Simulation summary

At the PBE level, CaMgOS (space group Pmmm) shows a density of 2.459 g/cm³, a mean distance to the nearest neighbour of 2.308 Å, a lattice constant a of 3.769 Å, a lattice constant b of 3.951 Å, a lattice constant c of 5.098 Å and a mean distance from the Mg site to its 4 nearest neighbours of 2.262 Å.
According to rev-vdW-DF2, TaW₃S₇Se (space group P3m1) (+3% biaxial strain in the (0001) plane, other dimensions held) has a density of states within about 0.4 eV of the Fermi level of 0.184 states/eV per atom, an energy relative to the unstrained cell of 28.51 meV/atom and a mean in-plane stress, positive in tension of 7.586 GPa.
At the r2SCAN level, GaCrO₃ (space group R3c) shows a magnetic moment of 0.60 μB per atom.
According to PBE, Si₂CGe (space group P4̄m2) (-2% biaxial strain in the (001) plane) has a volume of 14.9 Å³ per atom.
In experiments on MgTi2O5 (Cmcm), a = 3.745, b = 9.728, c = 9.99 Å (diffraction, on the paper's own axes). In experiments on unstrained MgTi2O5 (Cmcm), the density is 3.58 g/cm³. At the PBE level, pseudobrookite MgTi₂O₅ (+3% biaxial strain in the (001) plane) shows a lattice constant a of 3.867 Å, a lattice constant b of 10.11 Å, a lattice constant c of 9.907 Å, a density of 3.431 g/cm³, a mean distance to the nearest neighbour of 1.934 Å and a shortest distance from Ti to its first shell of neighbours of 1.844 Å.
At the r2SCAN level, CrCuTe2 (space group P4/mmm) (remark: doubtful) shows a density of states within about 0.2 eV of the Fermi level of 0.472 states/eV per atom and a mean Fermi velocity of 6.948 10⁵ m/s.
According to SevenNet-0 (machine-learned potential), Sn₂Si₄C₅Ge (space group P3m1) (remark: doubtful: it includes the strain energy of another functional's geometry) has a formation energy of 0.18 eV per atom.
According to r2SCAN, Au₄NBr (space group I4̄m2) has a density of 12.76 g/cm³, a mean distance to the nearest neighbour of 2.222 Å, a lattice constant a of 7.140 Å, a lattice constant c of 4.502 Å and a mean distance from the Br site to its 4 nearest neighbours of 2.814 Å.
When Sb (R-3m) is measured, the density is 6.62 g/cm³ (as-cast). At the r2SCAN level, Sb (space group P4/mmm) shows a density of 6.873 g/cm³, a mean distance to the nearest neighbour of 3.069 Å, a lattice constant a of 3.096 Å, a lattice constant c of 3.069 Å and a shortest distance from Sb to another atom of 3.069 Å.
At the PBEsol level, FeTe (space group P63/mmc) shows a formation energy of -0.01 eV per atom.
At the PBEsol level, In2NAs (space group P3m1) (on the lattice of In2NP) shows a calculated band gap of 0.00 eV.
According to PBEsol, Hg₃S₂Se (space group I4̄m2) (remark: doubtful) has an elastic constant C44 of 21.53 GPa, a Poisson's ratio (Hill average) of 0.384, a longitudinal speed of sound in a polycrystal of 3.134 km/s, a transverse speed of sound in a polycrystal of 1.360 km/s and an elastic Debye temperature of 153.1 K.
Experiment gives CaF2 (Fm-3m) a band gap of 12.0 eV (298 K). According to GW (G₀W₀@PBE), alpha-CaF₂ has a calculated band gap of 10.60 eV.
According to EAM (force field), CoPdNi₂ (space group I4̄m2) (remark: without LO-TO splitting) has a highest zone-center phonon of 279 cm⁻¹.
At the PBEsol level, TiSi₅C₆ (space group P3m1) (+1% uniaxial strain along [11-20]) shows a calculated band gap of 0.87 eV.
At the PBEsol level, LiPb (space group Fd3̄m) shows a density of states within about 0.2 eV of the Fermi level of 0.418 states/eV per atom.